Measurements on BN (hexagonal (layered), P63/mmc) find a smallest direct gap of 6.42 eV (film, 300 K, photocurrent excitation spectroscopy). non-SCC DFTB+LJ (tight binding) gives a freestanding sheet of BN [P-6m2] (3 layers) a calculated Eg^dir of 3.925 eV.
HSE06@PBE predicts that the (100) surface of SnSi2 [I-4m2] (8.3 Å film, hydrogen-capped) has a calculated Eg^dir of 1.439 eV.